{"compound": "PtAuPb2", "space_group": "P-3m1", "method": "r²SCAN", "energy of formation [eV/atom]": -0.20}
{"compound": "tetragonal AlGeTaO6", "space_group": "P4_2nm, no. 102", "method": "r²SCAN", "elastic Debye temperature [K]": 690.1}
{"compound": "Pb5C3Ge2", "space_group": "P3m1", "method": "PET-MAD-S 1.6 (machine-learned potential)", "lowest optical phonon at the zone centre (negative if imaginary) [cm⁻¹]": 23.27}
{"compound": "tetragonal TiCoCu", "space_group": "I4mm, no. 107", "method": "PBEsol+DMFT", "largest lasting moment of a d shell in the paramagnet [μB]": 0.363, "largest instantaneous moment of a d shell [μB]": 1.619, "mass enhancement of the quasiparticles": 1.465}
{"compound": "monoclinic C6H3F3", "space_group": "C2/c, no. 15", "system": "under 3 GPa pressure", "method": "HSE06+D3(BJ)", "calculated smallest direct gap [eV]": 5.496}
{"compound": "orthorhombic Ca3SnF2", "space_group": "Cmcm, no. 63", "system": "under 0.5 GPa pressure", "method": "N12-SX", "calculated smallest direct gap [eV]": 1.357}
{"compound": "trigonal Nb4W2Mo3", "space_group": "P-3m1, no. 164", "method": "HSE", "density of states within about 0.2 eV of the Fermi level [states/eV per atom]": 0.418}
{"compound": "rhombohedral Ta2AlSe2", "space_group": "R-3m, no. 166", "method": "LAK", "remark": "doubtful: it includes the strain energy of another functional's geometry", "energy of formation [eV/atom]": -0.37}
{"compound": "cubic Ni8N", "space_group": "Fm-3m, no. 225", "method": "PBEsol+SOC", "net moment [μB/atom]": 0.25}
{"compound": "orthorhombic SrPtO3", "space_group": "Cmcm, no. 63", "method": "GGA-PBEsol", "energy of formation [eV/atom]": -1.64}
{"compound": "orthorhombic YSeCl", "space_group": "Pmmn, no. 59", "system": "lattice fixed to that of YSCl", "method": "rev-vdW-DF2", "remark": "doubtful", "hole mass (harmonic mean over directions) [m_e]": 0.610}
{"compound": "tetragonal La2CoAuC", "space_group": "P4/mmm, no. 123", "method": "HSE", "volume [Å³/atom]": 20.8}
{"compound": "rhombohedral MnB2GeO6", "space_group": "R-3, no. 148", "system": "ferromagnetic", "method": "r²SCAN+rVV10", "largest spin moment on one atom [μB]": 4.454}
{"compound": "rhombohedral Nb3Ti2Mo2", "space_group": "R-3m, no. 166", "method": "GGA-PBEsol", "calculated band gap [eV]": 0.00}
{"compound": "cubic SnSiC4N8", "space_group": "P-43m, no. 215", "method": "r²SCAN", "lattice constant a [Å]": 6.968, "density [g/cm³]": 1.506, "mean distance to the nearest neighbour [Å]": 1.291}
{"compound": "tetragonal Pr2Zr2O5S2", "space_group": "I4/mmm, no. 139", "method": "MACE-MPA-0 (machine-learned potential)", "bulk modulus [GPa]": 121}
{"compound": "monoclinic Ga2Al2NP3", "space_group": "Cm, no. 8", "system": "+1% isotropic strain within the (100) plane", "method": "r²SCAN", "mean electron mass [m_e]": 0.34}
{"compound": "chalcopyrite zinc silicon diarsenide", "system": "(110)-plane biaxial strain: -3.6%, cell clamped out of plane", "method": "HSE", "calculated band gap [eV]": 1.42, "experimental value": "unstrained ZnSiAs2 (I-42d): band gap = 1.7 eV"}
{"compound": "trigonal InAlPAs", "space_group": "P3m1, no. 156", "method": "DFT-LDA", "hole mass (harmonic mean over directions) [m_e]": 0.173, "shear modulus (Hill average) [GPa]": 35.93, "Young's modulus (Hill average) [GPa]": 92.33, "elastic constant C11 [GPa]": 122.2, "elastic constant C12 [GPa]": 49.89}
{"compound": "tetragonal Ba3CaSe4", "space_group": "P4/mmm, no. 123", "method": "RPA@r²SCAN", "energy of formation [eV/atom]": -2.30}
{"compound": "orthorhombic Co3Ga", "space_group": "Cmcm, no. 63", "system": "ferromagnetic", "method": "r²SCAN", "density of states within about 0.2 eV of the Fermi level [states/eV per atom]": 0.474, "spin polarisation near the Fermi level [%]": -30.77, "largest spin moment on one atom [μB]": 1.815}
{"compound": "Rh4NiPdZn6", "space_group": "I4/mmm", "method": "r²SCAN", "energy of formation [eV/atom]": -0.43}
{"compound": "tetragonal Rb2CdGeO4", "space_group": "I-4, no. 82", "method": "GGA-PBEsol", "calculated smallest direct gap [eV]": 2.472}
{"compound": "rhombohedral Mg2ZrPbO6", "space_group": "R3, no. 146", "method": "MACE-MPA-0 (machine-learned potential)", "shear modulus (Hill average) [GPa]": 72.14, "Young's modulus (Hill average) [GPa]": 184.6, "elastic constant C11 [GPa]": 247.4, "elastic constant C12 [GPa]": 104.7, "elastic constant C13 [GPa]": 84.03, "elastic constant C33 [GPa]": 221.8}
{"compound": "rhombohedral Ti3CrGe4", "space_group": "R-3m, no. 166", "method": "GGA-PBEsol", "density of states within about 0.2 eV of the Fermi level [states/eV per atom]": 0.459, "spin polarisation near the Fermi level [%]": 13.67, "largest spin moment on one atom [μB]": 2.075}
{"compound": "cubic CrAl", "space_group": "Pm-3m, no. 221", "method": "PBEsol+SOC", "remark": "not the ground state", "density of states within about 0.2 eV of the Fermi level [states/eV per atom]": 0.492, "largest spin moment on one atom [μB]": 2.549, "largest orbital moment on one atom, in size [μB]": 0.003}
{"compound": "kesterite copper zinc tin selenide", "space_group": "I-4, no. 82", "method": "r²SCAN", "volume [Å³/atom]": 23.1, "experimental value": "Cu2ZnSnSe4 (I-42m): volume = 22.93 Å³/atom (diffraction)"}
{"compound": "monoclinic C6H8N2O3", "space_group": "C2/c, no. 15", "system": "under 3 GPa pressure", "method": "HSE06+D3(BJ)", "calculated smallest direct gap [eV]": 4.448}
{"compound": "fcc palladium", "method": "PET-MAD-S 1.6 (machine-learned potential)", "volume [Å³/atom]": 14.9, "experimental value": "volume = 14.71 Å³/atom (diffraction)"}
{"compound": "rhombohedral In2NAs", "space_group": "R3m, no. 160", "method": "GGA-PBEsol", "remark": "doubtful", "mean Fermi velocity [10⁵ m/s]": 3.578}
{"compound": "orthorhombic Sn2HgSeTe2", "space_group": "Imm2, no. 44", "method": "r²SCAN", "remark": "doubtful", "lattice constant c [Å]": 13.63}
{"compound": "orthorhombic BaYCuTe3", "space_group": "Cmcm, no. 63", "method": "WC", "volume [Å³/atom]": 30.0, "experimental value": "volume = 30.44 Å³/atom (diffraction)"}